First-principles data

We ran PET-OMat-S (machine-learned potential) on In2GaP3 [I-4m2] and found that its isotropic average of the lattice thermal conductivity tensor at room temperature is 38.03 W/m-K, its in-plane (⊥ c) lattice thermal conductivity at room temperature is 41.78 W/m-K and its orientation-averaged phonon thermal conductivity at room temperature for isotopically pure material is 38.81 W/m-K.
When ordered Cd$_{0.75}$Hg$_{0.25}$S [P$\bar{4}$3m] is calculated with r2SCAN (remark: doubtful), the isotropic average of the lattice thermal conductivity tensor at room temperature is 3.082 W/m-K and the orientation-averaged phonon thermal conductivity at room temperature for isotopically pure material is 3.144 W/m-K.
When AlBP$_2$ [P3m1] (+1% [1$\bar{1}$00] uniaxial strain) is calculated with PET-OMAD-S (machine-learned potential), the isotropic average of the lattice thermal conductivity tensor at room temperature is 54.10 W/m-K, the in-plane (⊥ c) lattice thermal conductivity at room temperature is 57.05 W/m-K, the lattice thermal conductivity κ$_L$ along c at room temperature is 48.19 W/m-K and the orientation-averaged phonon thermal conductivity at room temperature for isotopically pure material is 54.84 W/m-K.
When zinc-blende ZnS [F$\bar{4}$3m] is calculated with PBEsol (remark: doubtful: two programs disagree under PBEsol), the isotropic average of the lattice thermal conductivity tensor at room temperature is 40.93 W/m-K and the orientation-averaged phonon thermal conductivity at room temperature for isotopically pure material is 47.85 W/m-K. In experiments on it, the thermal conductivity is 27 W/(m K) (300 K).
We ran r2SCAN on ordered Cd$_{0.5}$Hg$_{0.5}$S [P3m1] (SL with (m, n) = (3, 3)) and found that its isotropic average of the lattice thermal conductivity tensor at room temperature is 1.511 W/m-K, its in-plane (⊥ c) lattice thermal conductivity at room temperature is 1.805 W/m-K and its orientation-averaged phonon thermal conductivity at room temperature for isotopically pure material is 1.535 W/m-K.
We ran r2SCAN on ScNaO$_2$ [P6$_3$/mmc] and found that its isotropic average of the lattice thermal conductivity tensor at room temperature is 12.27 W/m-K, its in-plane (⊥ c) lattice thermal conductivity at room temperature is 15.19 W/m-K, its lattice thermal conductivity κ$_L$ along c at room temperature is 6.431 W/m-K and its orientation-averaged phonon thermal conductivity at room temperature for isotopically pure material is 12.28 W/m-K.
When Al$_2$InN$_3$ [Cmc2$_1$] is calculated with PET-OMAD-S (machine-learned potential), the isotropic average of the lattice thermal conductivity tensor at room temperature is 52.85 W/m-K and the orientation-averaged phonon thermal conductivity at room temperature for isotopically pure material is 53.05 W/m-K.
When antifluorite magnesium silicide is calculated with PET-OMAD-S (machine-learned potential), the isotropic average of the lattice thermal conductivity tensor at room temperature is 10.57 W/m-K and the orientation-averaged phonon thermal conductivity at room temperature for isotopically pure material is 11.16 W/m-K. Measurements on Mg2Si (Fm-3m) find a thermal conductivity of 7.92 W/(m K) (300 K, measured total).